Computed values

AgP₂ (space group P2₁/c), (100) plane strained biaxially by +1% / GGA-PBEsol / lowest q = 0 optical phonon frequency ν_opt (minus sign if imaginary): 56.59 cm⁻¹ / average lattice thermal conductivity at room temperature: 1.383 W/m-K / Tr(κL)/3 at room temperature with zero isotopic mass variance: 1.384 W/m-K; vs experiment: unstrained AgP2 (P21/c): thermal conductivity 1.2 W/(m K) (polycrystal, 295 K, less the electrons' part, lattice part of the measured thermal conductivity)
Mg₂NbIn (space group P4/mmm) / r²SCAN / DOS near EF (about ±0.2 eV): 0.358 states/eV per atom / avg. Fermi velocity vF: 4.565 10⁵ m/s / polarization-averaged intraband plasma energy: 3.754 eV / ab-plane unscreened plasma frequency: 3.849 eV / ωp ∥ c: 3.556 eV / orientationally averaged ρλ figure of merit: 21.57 10⁻¹⁶ Ω m²